First-principles data

- tetragonal As2CaFeNi in I-4m2, #119: r2SCAN meta-GGA largest atomic magnetic moment 2.58 μ_B, saturation magnetisation μ_0M_s 0.00 T, unsigned degree of spin polarisation at EF 0.0 %, FM stabilisation energy against the most favourable competing order -147 meV per magnetic atom; vs expt.: As2CaFeNi (alloy, I4/mmm): saturation moment per atom 0.04 μB (1.8 K, SQUID magnetization isotherm)
- MnGeO4 in Cmmm: derived from a Pourbaix diagram (r2SCAN+U, with tabulated energies of ions and oxides) maximum aqueous decomposition free energy per manganese atom between 1.23 and 1.8 V at pH 0 0.74 eV
- BiHfTaO6 in Pc: r2SCAN meta-GGA magnetic moment 0.00 Bohr magnetons per atom
- cubic trirubidium antimonide: HSE06 hybrid DFT calculated smallest direct gap 1.25 eV; vs expt.: band gap 1.0 eV (β)
- LaLuAl2O6 in R32: r2SCAN meta-GGA E_f -3.56 eV/atom
- tetragonal FeMo2O4 in I41/amd, #141: a study of an altermagnet's splitting in HSE06 (with r2SCAN+U's k-mesh correction) (remark: from a coarse k-mesh) average altermagnetic spin splitting (HSE06) 0.050 eV
- cubic BaCrO6SrW in F-43m, #216: r2SCAN meta-GGA density 7.45 g/cm³, cohesive energy 6.02 eV/atom, Fermi-level density of states 0.17 per eV per atom
- α-platinum(IV) oxide in P-3m1, #164: HSE06 hybrid DFT calculated band gap 2.99 eV; vs expt.: PtO2 (P-3m1): band gap 1.8 eV (nanostructure, quoted from Jin et al.)
- Sc2Al3Si in Pmma: r2SCAN meta-GGA density 3.04 g/cm³, cohesive energy 4.30 eV/atom, Fermi-level density of states 0.512 per eV per atom
- defect chalcopyrite cadmium aluminum sulfide: HSEsol volume 22.3 Å³ per atom; vs expt.: volume 22.82 Å³/atom (diffraction)
- orthorhombic Co2O5Sr2 in Pbam, #55: PBE+U volume 12.7 Å³ per atom; vs expt.: Co2O5Sr2 (Ima2): volume 13.36 Å³/atom (diffraction)
- trigonal CsI6Ta in P-31c, #163: HSE06 hybrid DFT calculated band gap 1.84 eV